DFT results

| Compound | Symmetry | Case | Method | Remark | Result | experiment |
|---|---|---|---|---|---|---|
| MoPt₃ | Pm3̄m | - | GGA-PBEsol | - | lattice constant a 3.922 Å; density 18.74 g/cm³; mean distance to the nearest neighbour 2.774 Å; mean distance from Pt to its 12 nearest neighbours 2.774 Å | - |
| BaNiPdGa | P2/m | superlattice with 1/1 periodicity | r²SCAN | doubtful | lattice constant a 6.070 Å | - |
| EuCuSeF | P4/nmm | - | GGA-PBEsol | - | lattice constant a 3.957 Å; lattice constant c 8.636 Å; density 7.701 g/cm³; mean distance to the nearest neighbour 2.477 Å; mean distance from Eu to its 4 nearest neighbours 2.464 Å | a = 4.057, c = 8.815 Å (diffraction) |
| TiNbNi2Cu2 | P-3m1 | - | r²SCAN | - | lattice constant a 4.166 Å; lattice constant c 5.148 Å; density 8.269 g/cm³; mean distance to the nearest neighbour 2.466 Å; mean distance from Ni to its 11 nearest neighbours 2.614 Å | - |
| CoIr₂PdGe₄ | Pm | - | r²SCAN | - | lattice constant a 5.518 Å; lattice constant b 3.495 Å; lattice constant c 6.256 Å; density 11.57 g/cm³; mean distance to the nearest neighbour 2.419 Å; β of the conventional cell 90.38 ° | - |
| Ga2TeSe | - | sheet, two layers, turned 180°, Se over Te | r2SCAN+D3(BJ) | - | lattice constant a 3.913 Å; mean distance to the nearest neighbour 2.496 Å; height between the outermost atoms 13.81 Å; spacing of the two layers' centres 8.963 Å | - |
| Ga₂Se₂Te | I4₁md | - | r²SCAN | - | lattice constant a 7.339 Å; lattice constant c 10.82 Å; density 4.846 g/cm³; mean distance to the nearest neighbour 2.454 Å; mean distance from Te to its 2 nearest neighbours 2.570 Å | a = 7.261, c = 10.72 Å (diffraction) |
| delta-WN | P-6m2 | - | r²SCAN | - | lattice constant a 2.860 Å; lattice constant c 2.894 Å; density 16.02 g/cm³; mean distance to the nearest neighbour 2.196 Å; mean distance from W to its 6 nearest neighbours 2.196 Å | a = 2.893, c = 2.826 Å (hexagonal, WC type (Bh), possibly oxygen-containing), density 15940 kg/m³ (hexagonal) |